zinc-blende BP (space group F-43m), (001) biaxial strain, ε = +1.5% by DFT (LDA) => strain energy 6.245 meV atom⁻¹, mean in-plane stress σ_∥ (positive = tensile) 5.756 GPa
CuCo (space group P-6m2) by DFT-PBEsol => min. optical phonon freq. at Γ (imag. as negative) 122.7 1/cm
FeInPBr (space group P4mm), lattice parameters set to InScPBr values by rev-vdW-DF2 => magnetic moment 0.8 μ_B/atom
AlIn₂YO₆ (space group R3), [0001] axis strained uniaxially by -0.8% by DFT-PBE => calculated E_g 2.1 eV
BaAl2ZrO6 (space group P21/m), at 6 GPa by DFT-PBEsol => calculated direct band gap 2.597 eV
GaZn₂AgO₄ (space group P2/m), under 6 GPa pressure by PBE+D3 => electron band mass 0.36 m_0
In₂GaP₃ (space group Cmcm) by PET-MAD-S 1.6 (machine-learned potential) => average volume per atom 23 Å^3/atom
Bi₄Pt₃La₃ (space group I-43d) by PBEsol+SOC (remark: doubtful: it includes the strain energy of another functional's geometry) => ΔH_f -0.9 eV per atom
Al₃Ga₃PAs₅ (space group P3m1) by DFT (LDA) => hole effective mass (harmonic mean over directions) 0.169 m_0, arithmetic mean of the Voigt and Reuss shear moduli 44.40 GPa, Young's modulus E in the Hill approximation 111.8 GPa, elastic constant C11 145.6 GPa, elastic constant C12 48.48 GPa
demicheleite-(Cl) (BiSCl), (001) biaxial strain, ε = +1% by PBE+D3(BJ) => electron band mass 0.54 m_0
ordered Ga₀.₅Sc₀.₅N (space group C2/m) by DFT-PBE => average volume per atom 11 Å^3/atom
ZrMgO₃ (space group I4/mcm) by DFT-PBE => calculated direct band gap 2.002 eV
A15 IrMo₃, (110) biaxial strain, ε = -1.5% by DFT (LDA) => density of electronic states g(E) within roughly 0.2 eV on either side of the Fermi level 1.195 states/eV per atom
ZnTe (space group P6422), +1.5% biaxial strain in the (0001) plane by MACE-MPA-0 (machine-learned potential) => min. optical phonon freq. at Γ (imag. as negative) 45.37 1/cm
thortveitite-type Mg₂As₂O₇ (space group C2/m), (001) biaxial strain, ε = +1% by DFT-PBEsol => strain energy 0.997 meV atom⁻¹, mean in-plane stress σ_∥ (positive = tensile) 1.296 GPa
NbW₂TiSi₄ (space group Pmm2) by DFT-PBEsol => average volume per atom 15 Å^3/atom
NiPdGe (space group P3m1) by DFT-PBEsol (remark: doubtful: it relaxed to a cell whose proportions differ from the given one's by over 8%) => average volume per atom 13 Å^3/atom
alpha-Cr₂O₃, -3% (0001) biaxial strain, out-of-plane dimension fixed by CHGNet 0.3.0 (machine-learned potential) => strain energy 26.05 meV atom⁻¹, mean in-plane stress σ_∥ (positive = tensile) -15.70 GPa
MoGeSi (space group I4mm), +1.5% (001) biaxial strain, out-of-plane dimension fixed by DFT-PBEsol => mean nearest-neighbour (NN) spacing 2.625 Å, shortest Mo nearest-neighbour distance 2.652 Å, longest Mo–neighbour distance in the first coordination sphere 2.738 Å
Bi₅SbSe₂Te₇ (space group P3m1) by LDA (VWN) (remark: doubtful: the gap is so narrow that the bands may be crossed or inverted) => calculated E_g 0.1 eV
ordered NiSe₀.₅Te₀.₅ (space group P-3m1) by PET-OMat-S (machine-learned potential) => elastic constant C44 18.30 GPa
RhVHf₂ (space group P4/mmm), ordered, space group P4/mmm, 67% unlike pairs by DFT-PBEsol (remark: doubtful) => ΔE relative to the P4/mmm ordered structure (33% unlike pairs) 28.57 meV atom⁻¹
willemite-II Si₃N₄ by vdW-DF-C09 => average volume per atom 10 Å^3/atom [experiment: Si3N4 (P63/m): volume 10.42 Å³/atom (diffraction)]
ordered HgCl₀.₅I₀.₅ (space group I4mm) by SevenNet-0 (machine-learned potential) => ΔH_f -0.5 eV per atom